Simulation summary

compound	space group	system	lab value	method	V/N [Å³/atom]
T′-phase lanthanum cuprate	-	-	La2CuO4 (Cmce): volume = 13.63 Å³/atom (diffraction)	GGA-PBEsol	14.0
ordered Sn0.25Si0.75	No. 115	-	-	GGA-PBEsol	23.2
Co2Ag2Al3	No. 8	-1% uniaxial strain along [001]	-	GGA-PBE	14.7
delafossite CuRhO2	-	-	volume = 11.71 Å³/atom (diffraction)	PET-MAD-S 1.6 (machine-learned potential)	11.7
In2Ga3PSb4	R3m	-1% biaxial strain in the (10-10) plane	-	WC	29.4
ordered ZnS0.5Se0.5	No. 115	+1% biaxial strain in the (001) plane	-	CHGNet 0.3.0 (machine-learned potential)	22.0
TlHg3O2	No. 51	-	-	GGA-PBE	28.0
Fe3Co2Ni7	P-4m2	+2.4% biaxial strain in the (001) plane	-	r²SCAN	11.0
4H-zinc(II) sulfide	No. 186	+0.8% biaxial strain in the (0001) plane	unstrained ZnS (4-layer polytype, P63mc): volume = 19.81 Å³/atom (diffraction)	GGA-PBE	20.5
LaB6	Pm-3m	at 7.5 GPa	LaB6 (Pm-3m) at ambient pressure: volume = 10.26 Å³/atom (diffraction)	r2SCAN+D3(BJ)	9.7
HfZrS3Se	No. 156	-	-	PBE+D3(BJ)	22.3
YSc2AlN4	No. 10	-	-	GGA-PBE	11.7